Compound; Symmetry; Functional; Result; observed
BiMgFe2O6; R3; HSE06; "sizes of the largest moments within atomic spheres (Fe) 3.96 μB; sizes of the largest moments within atomic spheres (O) 0.15 μB; sizes of the largest moments within atomic spheres (Bi) 0.11 μB"; -
FeBr3 (iron bromide); R-3; HSE06; "sizes of the largest moments within atomic spheres (Fe) 4.06 μB; sizes of the largest moments within atomic spheres (Br) 0.21 μB"; ordered moment 4.9 μB (single crystal, for Fe, 4.8 K, single-crystal neutron diffraction)
Rb3CaF6 (rubidium calcium fluoride); P-1; HSE06; sizes of the largest moments within atomic spheres (F) 0.48 μB; -
BiNiB3O7; Aem2; HSE06; sizes of the largest moments within atomic spheres (Ni) 1.70 μB; -
KAg4Hg3F12 (potassium silver mercury fluoride); Im-3; HSE06; sizes of the largest moments within atomic spheres (Ag) 0.17 μB; -
SrAcVO4; I4mm; HSE06; sizes of the largest moments within atomic spheres (V) 1.46 μB; -
Sr2MnPdO6 (strontium manganese palladium oxide); R-3; HSE06; sizes of the largest moments within atomic spheres (Mn) 2.65 μB; -
CsCeThTe6 (cesium cerium thorium telluride); Amm2; HSE06; sizes of the largest moments within atomic spheres (Ce) 1.00 μB; -